With r2SCAN+rVV10, we obtain for VSe2 (Pnnm) a bulk modulus of 78 GPa. Experiment gives VSe2 (1T trigonal, P-3m1) a bulk modulus of 46.5 GPa (300 K, high-pressure powder x-ray diffraction).
With r2SCAN, we obtain for BiYOS2 (P4/nmm) a bulk modulus of 66 GPa.
Calculations on Cs5As3O10 (C2) with HSE06 yield a computed least direct gap of 5.31 eV.
Calculations on the (201) face of AcAsS (P21/m) with r2SCAN yield a surface energy of 0.69 J/m2.